HfTiZn (P4/nmm) | HSE06 (remark: without LO-TO splitting) | maximum zone-center phonon frequency (no LO-TO splitting): 295 cm-1
alpha-N (Pa-3), at 2 GPa | LDA (remark: without LO-TO splitting) | maximum zone-center phonon frequency (no LO-TO splitting): 2407 cm-1; vs experiment: N2 (Pa-3) at ambient pressure: highest zone-centre phonon = 2328 cm⁻¹ (Raman)
triclinic Ga$_{3}$P$_{3}$Te$_{4}$Se$_{2}$ (P$\bar{1}$) | PBEsol (remark: without LO-TO splitting) | maximum zone-center phonon frequency (no LO-TO splitting): 223 cm-1
cubic NO$_{2}$ (Im$\bar{3}$), pressure: 4 GPa | LDA (remark: without LO-TO splitting) | maximum zone-center phonon frequency (no LO-TO splitting): 1828 cm-1; vs experiment: NO2 (Im-3) at ambient pressure: highest zone-centre phonon = 1724 cm⁻¹ (Raman)
tetragonal CaZr$_{2}$Ag$_{2}$ (I4/mmm) | PET-OMAD-S (machine-learned potential) (remark: without LO-TO splitting) | maximum zone-center phonon frequency (no LO-TO splitting): 209 cm-1
trigonal Hf$_{6}$N$_{2}$O (P$\bar{3}$1m), pressure: 2.5 GPa | PBEsol (remark: without LO-TO splitting) | maximum zone-center phonon frequency (no LO-TO splitting): 543 cm-1
rhombohedral Pb$_{4}$SnS$_{4}$Se (R$\bar{3}$m) | PET-MAD-S 1.6 (machine-learned potential) (remark: without LO-TO splitting) | maximum zone-center phonon frequency (no LO-TO splitting): 250 cm-1
trigonal CaPtWO$_{6}$ (P312) | HSE06 (remark: without LO-TO splitting) | maximum zone-center phonon frequency (no LO-TO splitting): 794 cm-1
rhombohedral Cd$_{5}$SSe$_{3}$Te (R3m), +1.2% strain applied along the [11$\bar{2}$0] axis | Stillinger-Weber (force field) (remark: without LO-TO splitting) | maximum zone-center phonon frequency (no LO-TO splitting): 350 cm-1
tetragonal TaRhIr$_{2}$ (P4/mmm) | PBEsol (remark: without LO-TO splitting) | maximum zone-center phonon frequency (no LO-TO splitting): 214 cm-1
monoclinic In$_{2}$AlP$_{2}$As (Cm), pressure: 1.5 GPa | SevenNet-0+D3(BJ) (machine-learned potential) (remark: without LO-TO splitting) | maximum zone-center phonon frequency (no LO-TO splitting): 400 cm-1
LaInTe2 (R3m), +2% uniaxial strain along [11-20], other dimensions held | PBEsol (remark: without LO-TO splitting) | maximum zone-center phonon frequency (no LO-TO splitting): 129 cm-1
triclinic Ag$_{2}$CdGeSe$_{2}$S$_{2}$ (P1) | r2SCAN (remark: without LO-TO splitting) | maximum zone-center phonon frequency (no LO-TO splitting): 356 cm-1
monoclinic Bi$_{2}$Te$_{2}$O$_{7}$ (C2/m) | PBEsol (remark: without LO-TO splitting) | maximum zone-center phonon frequency (no LO-TO splitting): 673 cm-1
D022 TaAl3 (I4/mmm) | EAM (force field) (remark: without LO-TO splitting) | maximum zone-center phonon frequency (no LO-TO splitting): 277 cm-1
monoclinic YLu$_{3}$Sb$_{2}$Te$_{2}$ (Cm) | PBEsol (remark: without LO-TO splitting) | maximum zone-center phonon frequency (no LO-TO splitting): 175 cm-1
tetragonal Hf$_{3}$Si$_{2}$ (P4/mbm) | r2SCAN (remark: without LO-TO splitting) | maximum zone-center phonon frequency (no LO-TO splitting): 418 cm-1
tetragonal Fe$_{7}$Ga (I4/mmm), +1.5% biaxial strain parallel to (110) | MACE-MPA-0 (machine-learned potential) (remark: without LO-TO splitting) | maximum zone-center phonon frequency (no LO-TO splitting): 251 cm-1
trigonal Ta$_{2}$C (P$\bar{3}$1m) | r2SCAN (remark: without LO-TO splitting) | maximum zone-center phonon frequency (no LO-TO splitting): 681 cm-1
monoclinic CdZn$_{3}$S$_{3}$Te (Cm), +3% strain applied along the [100] axis | r2SCAN (remark: without LO-TO splitting) | maximum zone-center phonon frequency (no LO-TO splitting): 299 cm-1
Ca3Ga3Ge2SbO14 (P321), on the lattice of Sr3Ga3Ge2SbO14 | MACE-MPA-0 (machine-learned potential) (remark: without LO-TO splitting) | maximum zone-center phonon frequency (no LO-TO splitting): 727 cm-1
tetragonal TiAgGa$_{2}$ (P4/mmm), cell parameters taken from ZrAgGa$_{2}$ | PBEsol (remark: without LO-TO splitting) | maximum zone-center phonon frequency (no LO-TO splitting): 206 cm-1
monoclinic BiSCl (P2$_{1}$/m) | vdW-DF-C09 (remark: without LO-TO splitting) | maximum zone-center phonon frequency (no LO-TO splitting): 266 cm-1
tetragonal CrGe$_{2}$ (I4/mmm) | HSE06 (remark: without LO-TO splitting) | maximum zone-center phonon frequency (no LO-TO splitting): 305 cm-1